Calculated properties

We ran DFT-PBEsol on AuCu3-type YIn3 [Pm-3m] (-0.5% biaxial strain in the (001) plane) and found that its V/N is 23.6 Å³ per atom. Measurements on unstrained YIn3 (Pm-3m) find a volume of 24.33 Å³/atom (diffraction).

We ran PET-OMat-S (machine-learned potential) on cubic Ni$_{3}$Si [Pm-3m, cubic] and found that its V/N is 10.7 Å³ per atom.

We ran DFT-PBE on ZnSe (+2.4% biaxial strain parallel to (001), zero out-of-plane strain) (remark: doubtful) and found that its direction-averaged in-plane stress σ$_{ip}$ (positive for tension) is 2.709 GPa.

We ran DFT-PBEsol on Mo and found that its cell parameter a is 3.127 Å, its density is 10.42 g cm⁻³, its mean NN distance is 2.708 Å, its shortest Mo–neighbor distance in the first coordination shell is 2.708 Å and its longest Mo bond length in the first coordination shell is 2.708 Å. In experiments on Mo (Im-3m), a = 3.147 Å (bcc, 298 K) and the density is 10.2 g/cm³ (bcc, 298 K).